Simulation summary

Formula	Space group	Case	Functional	Remark	Result	expt.
chalcopyrite CuInSe2	I-42d	-	GGA-PBEsol	-	average volume per atom 24.1 Å3/atom	volume 24.24 Å³/atom (diffraction)
HfTiV₂Zn₁₂ intermetallic	I4/mmm	-	LDA	-	calculated band-gap energy 0.00 eV	-
C4 N4 Ta3 V1 Zr4	P3m1	-	SevenNet-l3i5 (machine-learned potential)	-	formation energy per atom -0.71 eV atom⁻¹	-
ZnS (zinc sulfide)	Cm	neutral V_{Zn} (site 6 of 7), 42-atom supercell, Zn-rich conditions	PET-OMat-S+D3(BJ) (machine-learned potential)	-	E_f 3.83 eV	-
scheelite-type CaWO₄	-	(001) surface plane, 8.6 Å thick layer	SCAN	-	calculated minimum direct energy gap 4.328 eV	-
Fe₃Ni₂ intermetallic	Immm	(001) surface plane, 19.7 Å thick layer	GGA-PBEsol	-	average DOS within approximately ±0.2 eV of the Fermi level 0.941 states/eV per atom; spin polarization around the Fermi energy -45.97 %; max. atomic spin moment ms 2.604 μ_B	-
As2 Te3	-	S_{As} (6-fold site) in a sheet, substitution level 1/12	GGA-PBEsol	doubtful	total magnetization of the cell 0.472 μ_B; max. atomic spin moment ms 0.076 μ_B	-
I1 Li1 O4	I4₁/a	two-dimensional structure, number of layers: 4	HSE06@PBE	-	calculated band-gap energy 3.75 eV	-
TiTaCo₂Si₂ (titanium tantalum cobalt silicide)	Pmn2₁	-	MACE-MPA-0 (machine-learned potential)	-	average volume per atom 13.2 Å3/atom	-
As1 Ga1 P1 Tl1	R3m	neutral As_{Ga}, 28 atoms/cell	GGA-PBEsol	-	average nearest-neighbor outward relaxation at the defect site 0.105 angstrom; greatest distance moved by any host atom 0.192 angstrom	-
RbInBr4	P21/c	(010) surface, 10.8 Å film	HSE06@PBE	-	calculated minimum direct energy gap 3.741 eV	-
Au₂Ag intermetallic	Immm	(010) surface plane, 6.1 Å thick layer	PET-OMat-S (machine-learned potential)	-	specific surface energy 0.86 J m⁻²	-
rutile MoO₂	P4₂/mnm	(100) surface plane, 6.9 Å thick layer	CHGNet 0.3.0 (machine-learned potential)	-	specific surface energy 0.87 J m⁻²	-
LaNiC₂ (lanthanum nickel carbide)	Amm2	-	MACE-MPA-0 (machine-learned potential)	-	formation energy per atom -0.33 eV atom⁻¹	-
CaSnTa₂O₇ (calcium tin tantalum oxide)	Imma	-	SCAN	doubtful: it includes the strain energy of another functional's geometry	excess enthalpy over a mechanical mixture of Fd3̄m Ca₂Ta₂O₇ and Fd3̄m Sn₂Ta₂O₇ -4.228 meV/atom	-
NaLiC2	Imm2	-	MACE-MPA-0+D3(BJ) (machine-learned potential)	-	average volume per atom 14.6 Å3/atom	-
Bi1 Sb1 Se2 Te1	P2/m	two-dimensional structure, 1 layer thick	LDA	-	calculated band-gap energy 0.85 eV	bulk Bi1 Sb1 Se2 Te1 (alloy, R-3m): band gap 0.16 eV (300 K, onset of infrared transmittance)
Cu1 S3 Sc3 Te2	P6̄2m	-	HSEsol	-	calculated band-gap energy 1.67 eV	-
PdSeS	P21/c	neutral Pd-on-Se antisite, 24-atom cell, from the pure elements	optB88-vdW	doubtful: it includes the strain energy of another functional's geometry	E_f 1.21 eV	-
Ge2 Sb1 Sc1 Te5	P3m1	neutral V_{Sb}, 36 atoms/cell	rVV10	-	average nearest-neighbor outward relaxation at the defect site -0.095 angstrom; greatest distance moved by any host atom 0.205 angstrom	-
Fe2Ni3	R-3m	(10-11) surface, 4.3 Å film	GGA-PBEsol	-	specific surface energy 2.74 J m⁻²	-
ordered W₀.₅Mo₀.₅Te₂	C2/m	two-dimensional structure, 1 layer thick	PBE0@PBE	-	electron affinity (EA) 3.00 eV	-
FeI₂ (iron iodide)	P3̄m1	two-dimensional structure, number of layers: 3	rev-vdW-DF2	-	average DOS within approximately ±0.2 eV of the Fermi level 1.105 states/eV per atom; spin polarization around the Fermi energy -96.61 %; max. atomic spin moment ms 3.361 μ_B	-
Ge2 Hf3 Rh3 Si1	P6̄	-	r²SCAN	-	mass per unit volume 11.69 g/cc; mean nearest-neighbour distance 2.560 angstrom; lattice parameter a 6.517 angstrom; length of lattice vector c 3.929 angstrom; mean Ge–neighbor distance (9 nearest neighbors) 2.669 angstrom; mean Si–neighbor distance (9 nearest neighbors) 2.635 angstrom	-